{"compound": "CuPt-ordered In0.5Al0.5P", "system": "(11-20) surface plane, 8.1 Å thin film", "method": "HSE06@PBE", "theoretical E_g (direct) [eV]": 2.420, "measured": "In0.5Al0.5P (zincblende random alloy, F-43m): smallest direct gap 2.6 eV (film, low-temperature optical absorption)"}
{"compound": "InAl2As3", "space_group": "I-4m2", "system": "(100) surface plane, 8.2 Å thin film", "method": "revPBE", "ionization potential [eV]": 4.94}
{"compound": "Ti2VC3", "space_group": "Immm", "method": "WC", "remark": "doubtful: it includes the strain energy of another functional's geometry", "enthalpy of mixing ΔH_mix from the Fm-3m end members TiC and VC [meV/atom]": -4.688}
{"compound": "TaNb2C3", "space_group": "I4/mmm", "method": "GGA-PBEsol", "density of electronic states g(E) within roughly 0.2 eV on either side of the Fermi level [states/eV per atom]": 0.300}
{"compound": "BN", "space_group": "P-6m2", "system": "sheet, 2 layers", "method": "r²SCAN+rVV10", "remark": "doubtful", "ionization potential [eV]": 6.09}
{"compound": "MgSiAs2", "system": "(11-20) film, about 10 Å thick (on the ordered crystal's own axes), with P for the outermost As", "method": "GGA-PBEsol", "theoretical energy band gap [eV]": 0.45}
{"compound": "Sb2Se2Te", "space_group": "R-3m", "system": "free-standing 2D crystal, 1L nanosheet", "method": "HSE", "CBM depth below vacuum [eV]": 4.58}
{"compound": "Ge2Sn4S3Se3", "space_group": "P2/m", "method": "GGA-PBE", "mean atomic volume [A^3/atom]": 25.4}
{"compound": "MgZnGe2Sb4", "space_group": "I-4", "system": "neutral Ge vacancy (site 2 of 2), 32-atom cell", "method": "HSEsol", "highest spin moment of any atom [μ_B]": 0.000}
{"compound": "BaPtSb", "space_group": "P-6m2", "system": "lead atom occupying an antimony lattice site, substituted fraction x = 1/8", "method": "rSCAN", "remark": "doubtful: it includes the strain energy of another functional's geometry", "energy of substitution [eV]": 1.27}
{"compound": "TaMoN2", "space_group": "P-3m1", "method": "PET-OMat-S (machine-learned potential)", "remark": "without LO-TO splitting", "top zone-centre optical mode [1/cm]": 550}
{"compound": "In4GaAsPSb3", "space_group": "Cm", "method": "PBE+D3", "mean atomic volume [A^3/atom]": 31.1}
{"compound": "PtSe2", "system": "sheet", "method": "GGA-PBEsol", "CBM depth below vacuum [eV]": 4.34}
{"compound": "ordered MoSe0.5Te1.5", "space_group": "P3m1", "system": "neutral tellurium monovacancy (site 3 of 3), supercell of 24 atoms", "method": "r²SCAN", "theoretical energy separation between the highest filled and lowest empty states [eV]": 0.000}
{"compound": "marcasite iron ditelluride", "space_group": "Pnnm", "system": "(010) surface plane, 15.6 Å thin film", "method": "GGA-PBE", "remark": "doubtful", "total density of states (TDOS) at E_F [states/eV per atom]": 0.522}
{"compound": "PaC2", "system": "(001) film, about 9 Å thick, with Si for the outermost C", "method": "GGA-PBEsol", "remark": "doubtful", "density of electronic states g(E) within roughly 0.2 eV on either side of the Fermi level [states/eV per atom]": 0.492}
{"compound": "Fe2CoPd", "space_group": "P4/mmm", "system": "(110) surface, 3.9 Å film", "method": "LDA", "density of electronic states g(E) within roughly 0.2 eV on either side of the Fermi level [states/eV per atom]": 0.947, "spin polarisation near the Fermi level [%]": -63.72, "highest spin moment of any atom [μ_B]": 2.857}
{"compound": "CdAlCrS4", "space_group": "Imma", "method": "r²SCAN+rVV10", "incompressibility [GPa]": 92}
{"compound": "PtPdGe2", "space_group": "Pmn2_1", "system": "(100) surface plane, 9.1 Å thin film", "method": "PW91", "theoretical energy band gap [eV]": 0.00}
{"compound": "Hf3TaTeSe7", "system": "free-standing 2D crystal", "method": "revPBE", "remark": "doubtful", "work function [eV]": 4.81}
{"compound": "HfRhSi", "space_group": "P-62m", "method": "MACE-MPA-0 (machine-learned potential)", "formation energy from the elements [eV atom⁻¹]": -1.05}
{"compound": "Pb3S2Se", "space_group": "P-3m1", "method": "PW91", "remark": "doubtful: the gap is so narrow that the bands may be inverted", "effective mass of electrons [mₑ]": 0.12}
{"compound": "Al12P9Sb2As", "space_group": "Cm", "method": "GGA-PBE", "harmonic mean of the directional hole effective masses [mₑ]": 0.303, "enthalpy of mixing ΔH_mix from the R3m end members Al4P3As and Al4P3Sb [meV/atom]": -0.806}
{"compound": "ordered TiSi0.5Ge1.5", "space_group": "C2", "method": "GGA-PBE", "closest atom–atom distance [Å]": 2.614}
{"compound": "MgZnSSe", "space_group": "P3m1", "method": "PET-OMAD-S (machine-learned potential)", "isotropic shear modulus μ (Hill approximation) [GPa]": 21.27, "isotropic Young's modulus in the Voigt–Reuss–Hill (VRH) scheme [GPa]": 56.82, "elastic stiffness c11 [GPa]": 86.02, "elastic stiffness c12 [GPa]": 43.76, "elastic stiffness c13 [GPa]": 37.68, "elastic stiffness c33 [GPa]": 108.4}
{"compound": "CdZnO2", "space_group": "Cm", "system": "under +3% of biaxial strain in the (10-10) plane (on the ordered crystal's own axes)", "method": "GGA-PBE", "unit-cell parameter a [Å]": 5.708, "b lattice parameter [Å]": 3.520, "c-axis length [Å]": 6.120}
{"compound": "BeCo2Si", "space_group": "Fm-3m", "system": "(110) surface, 5.6 Å film", "method": "GGA-PBEsol", "surface energy σ [J/m^2]": 2.68}
{"compound": "C15 HfMo2", "method": "r²SCAN", "density of electronic states g(E) within roughly 0.4 eV on either side of the Fermi level [states/eV per atom]": 0.513}
{"compound": "Ba2SrCaNb4O12", "space_group": "I4/mmm", "method": "optB86b-vdW", "density of electronic states g(E) within roughly 0.4 eV on either side of the Fermi level [states/eV per atom]": 0.248}
{"compound": "full-Heusler MnRh2Sn", "system": "(110) surface plane, 6.6 Å thin film", "method": "r²SCAN", "work function [eV]": 4.48}
{"compound": "GeTe", "system": "sheet", "method": "HSE", "ionization potential [eV]": 4.39}
{"compound": "PdTaNbS6", "space_group": "Cm", "method": "r²SCAN+D3(BJ)", "unit-cell parameter a [Å]": 11.80, "b lattice parameter [Å]": 3.276, "c-axis length [Å]": 9.947}